Calculated properties

With HSE06@PBE, we obtain for the (001) surface of CdBiS2Cl (Pnma) (12.5 Å film) a VBM depth below vacuum of 5.7 eV.
With r2SCAN+rVV10, we obtain for a freestanding sheet of Sb2SeTe2 (R3m, #160) (2-layer) a calculated electronic band gap of 0.5 eV. As measured, bulk Sb2SeTe2 (alloy, R-3m) has a band gap of 0.24 eV (300 K, infrared transmission).
With PBEsol, we obtain for the (010) facet of tungsten molybdenum carbide WMo2C3 (Cm, #8) (d_slab = 8.7 Å) a calculated electronic band gap of 0.0 eV.
With r2SCAN, we obtain for the sodium beryllium oxide Na2Be2O3 (P21/c, #14) an average volume per atom of 9 Å3/atom.
Calculations on monoclinic cobalt monogermanide (C2/m, #12) with PBEsol yield an average volume per atom of 13 Å3/atom.
Calculations on In3Sb2As (Cmc21, #36) with PBEsol yield an enthalpy of mixing ΔH_mix from the P63mc end members InSb and InAs of 6.166 meV/atom.
With PBE, we obtain for SnGe4STe4 (Cm, #8) a reciprocal of the direction-averaged inverse hole effective mass of 0.156 mₑ.
Calculations on the (100) facet of Ag2CuSn intermetallic (Pmn21, #31) (d_slab = 4.6 Å) with optB88-vdW yield a N(E) within ~0.2 eV of EF of 0.489 states/eV per atom.
With LDA, we obtain for Ta3Ge2Si4(001) (C222, #21) (d_slab = 19.9 Å) a WF of 4.5 eV.
Calculations on a neutral phosphorus interstitial (P_i) in CuAu-ordered Ga2PAs (vs. pure elements, 32 atoms/cell) with LDA yield an E_form of 3.2 eV.
With PBE, we obtain for a (11-20) surface slab of lithium tin arsenide LiSn2As2 (about 8 Å thick, with gallium in place of the outermost tin) a N(E) within ~0.2 eV of EF of 0.275 states/eV per atom.
Calculations on the (001) surface of Nb2W (Fmmm) (13.7 Å film) with PBEsol yield a WF of 4.6 eV.
Calculations on a neutral platinum interstitial (Pt_i) in CdI2-type platinum(IV) selenide (in-plane strain: -2% biaxial, plane: (0001), cell size: 27 atoms, μ_Pt at the Pt-rich limit) with PBE+D3(BJ) yield an E_form of 2.3 eV.
With r2SCAN, we obtain for the (010) facet of lutetium yttrium nitride Lu2YN3 (Immm, #71) (d_slab = 4.8 Å) a γ_surf of 1.2 J/m2.
With PBEsol, we obtain for Ru2Fe4CoNi5 intermetallic (I4mm, #107) (remark: doubtful: the cell and its end members may not have kept one structure) an enthalpy of mixing ΔH_mix from the P4/mmm end members RuFe2Ni3 and RuFe2Co3 of -7.824 meV/atom.
Calculations on SnPb3Se4 (Pm-3m) with TPSS yield a ΔEf of -0.6 eV per atom.
With PBE, we obtain for substitutional cadmium on the iron site (Cd_Fe) in chromium iron oxide CrFeO3 (R-3, #148) (1 in every 8 substituted) an energy of substitution of 0.9 eV.
Calculations on the barium titanium tin oxide Ba4Ti3SnO12 (R3m, #160) with PBE yield an enthalpy of mixing ΔH_mix from the R3m end members BaTiO3 and BaSnO3 of -2.998 meV/atom.
With PBEsol, we obtain for MgCdZn2O4 (P3m1) (remark: without LO-TO splitting) a highest phonon wavenumber at q = 0 (without LO–TO splitting) of 584 cm^-1.
Calculations on P substituting for O in KBe2BO3F2 (R32) (1 in 12) with r2SCAN+D3(BJ) yield a total magnetization of the cell of 1 Bohr magnetons and a largest atomic spin magnetic moment of 0.214 Bohr magnetons.
With PBEsol, we obtain for B2 CuY a bulk modulus of 79 GPa. In the lab, it shows a bulk modulus of 70.5 GPa (single crystal, from single-crystal elastic constants).
Calculations on Ru2GeSi (P4/mmm, #123) with PBEsol yield a bulk modulus of 255 GPa.
Calculations on a neutral C interstitial in 3R-CaSi2 (R-3m) (under -1.2% of biaxial strain in the (0001) plane, 48-atom cell, Si-rich) with SevenNet-l3i5 (machine-learned potential) yield an E_form of 2.2 eV.
With PW91, we obtain for half-Heusler ZrNiSn (F-43m) an average volume per atom of 19 Å3/atom. In experiments on it, the volume is 19.04 Å³/atom (diffraction).